First-principles data

Task: estimate the DFT (LDA) result for In2Se2BrI (space group Cm) (remark: doubtful: it relaxed to a cell whose proportions differ from the given one's by over 8%).
Answer: volume per atom 30.9 A^3/atom

Q: What does DFT-PBEsol give for Ge4RuP4 (space group #1) ((001) plane strained biaxially by +3%)?
A: The volume per atom is 18.6 A^3/atom.

Q: What does DFT-PBEsol give for In5GaP4As2 (space group #156)?
A: The volume per atom is 25.4 A^3/atom.

Task: estimate the DFT-PBEsol result for ZrOSe (space group #129).
Answer: volume per atom 14.6 A^3/atom

Measurements on TiGe2 (Fddd) find a volume of 15.97 Å³/atom (diffraction).
Q: What does r²SCAN-L give for titanium digermanide (space group #180)?
A: The volume per atom is 15.9 A^3/atom.

Q: What does PET-MAD-S 1.6 (machine-learned potential) give for Ti2MoAlN2 (space group #44) (at 12 GPa)?
A: The volume per atom is 11.3 A^3/atom.

Q: What does r²SCAN+D3(BJ)-ATM give for In2Ga2PAs3 (space group P3m1) (at 6 GPa)?
A: The volume per atom is 22.8 A^3/atom.

Task: estimate the DFT-r2SCAN result for AuNi7 (space group #225).
Answer: volume per atom 11.5 A^3/atom